Simulation summary

When Hf₂Zr₂TiS₁₀ in R3m is calculated with MACE-MPA-0 (machine-learned potential), the formation energy is -1.26 eV per atom. When IrGe in Pnma is calculated with HSE06 hybrid DFT (remark: doubtful: it includes the strain energy of another functional's geometry), the formation energy is -0.46 eV per atom. When IrGe (Pnma) is measured, the formation enthalpy is -66.21 kJ/mol (direct synthesis calorimetry). We ran DFT-LDA on Co₄IrNiAl₂ in Cmmm (remark: doubtful: it includes the strain energy of another functional's geometry) and found that its formation energy is -0.30 eV per atom. When YCoAl₂ in Cmcm is calculated with DFT (PBEsol), the formation energy is -0.55 eV per atom. We ran DFT-LDA on CuWSe₄ in P2/c and found that its formation energy is -0.07 eV per atom. When Sc₂PtAl₄Ge₂ in I4/mmm is calculated with WC (remark: doubtful: it includes the strain energy of another functional's geometry), the formation energy is -0.70 eV per atom. We ran r2SCAN+D3(BJ) on CBr₃F₃Ge in C2/m and found that its formation energy is -1.28 eV per atom. When Co₄As₄Te₃Se in R3 is calculated with r2SCAN meta-GGA, the formation energy is -0.24 eV per atom. We ran BEEF-vdW on La₆BiSbO₆ in Cm (remark: doubtful: it includes the strain energy of another functional's geometry) and found that its formation energy is -2.87 eV per atom. We ran rSCAN on RhPtAl₂ in Fm3̄m and found that its formation energy is -1.05 eV per atom. We ran DFT (PBEsol) on SrMnZnSb in P4/nmm (remark: not the ground state) and found that its formation energy is -0.15 eV per atom. When MnFeAu₄Pd₃ in P1̄ (P1̄ site ordering, fraction of unlike pairs = 100%) is calculated with HSE06 hybrid DFT (remark: doubtful: it includes the strain energy of another functional's geometry), the formation energy is -0.32 eV per atom. When In₂AlGaS₄ in C2 (C2 site ordering, fraction of unlike pairs = 33%) is calculated with PET-OMAD-S (machine-learned potential), the formation energy is -0.68 eV per atom. When Pd₄AgAu₂ in C2/c is calculated with SCAN+rVV10 (remark: doubtful: it includes the strain energy of another functional's geometry), the formation energy is -0.08 eV per atom. When PdSn3Bi3 in I4mm is calculated with PET-MAD-S 1.6 (machine-learned potential), the formation energy is 0.07 eV per atom. When K₂GaBSe₄ in Ama2 is calculated with HSE06 hybrid DFT (remark: doubtful: it includes the strain energy of another functional's geometry), the formation energy is -0.81 eV per atom. When HfRuFeGe in F-43m is calculated with r2SCAN meta-GGA, the formation energy is -0.42 eV per atom. We ran N12 on Ti₄C₅ in I4/m (remark: doubtful: it includes the strain energy of another functional's geometry) and found that its formation energy is 0.09 eV per atom. When Ti₂Ta₅ in R3̄m is calculated with HSE06 hybrid DFT (remark: doubtful: it includes the strain energy of another functional's geometry), the formation energy is 0.07 eV per atom. When PdInSn₄ in P4/mmm is calculated with WC, the formation energy is -0.16 eV per atom. We ran r2SCAN+rVV10 on SrNi₃O₄ in Cmmm and found that its formation energy is -1.48 eV per atom. We ran DFT (PBEsol) on yttrium(III) oxide (Y₂O₃) in Pbcn and found that its formation energy is -3.64 eV per atom. As measured, Y2O3 (Ia-3) has a formation enthalpy of -1900 kJ/mol, or -3.9 eV/atom (298 K). We ran SevenNet-l3i5 (machine-learned potential) on Co₄RuSi₅ in P4/m (remark: doubtful: it relaxed to a cell whose proportions differ from the given one's by over 8%) and found that its formation energy is -0.43 eV per atom. We ran PET-OMat-S (machine-learned potential) on cesium manganese triiodide (CsMnI₃) in Pm3̄m and found that its formation energy is -0.99 eV per atom. When Sn₂Pb₂HgTe₅ in Cm is calculated with DFT-LDA (remark: doubtful: it includes the strain energy of another functional's geometry), the formation energy is -0.28 eV per atom. We ran r2SCAN+rVV10 on Sc₂Fe₂Ge₃ in Cmcm (remark: doubtful: it includes the strain energy of another functional's geometry) and found that its formation energy is -0.51 eV per atom. We ran PET-OMat-S (machine-learned potential) on Ta2Nb3Ti2 in R-3m and found that its formation energy is 0.05 eV per atom. When AuAl₃In₂Se₈ in P4̄ is calculated with PET-OMat-S (machine-learned potential), the formation energy is -0.63 eV per atom. When CaZrPI in R3m is calculated with HSE06 hybrid DFT (remark: doubtful: it includes the strain energy of another functional's geometry), the formation energy is -1.15 eV per atom. When C₅H₃Cl₂HgI₂N in C2/c is calculated with r2SCAN+D3(BJ)+SOC, the formation energy is -0.20 eV per atom. We ran BEEF-vdW on Mg₃InSn₄ in Pmmm and found that its formation energy is -0.04 eV per atom. We ran OFR2 on Y₂N₃ in P3̄m1 and found that its formation energy is -0.73 eV per atom.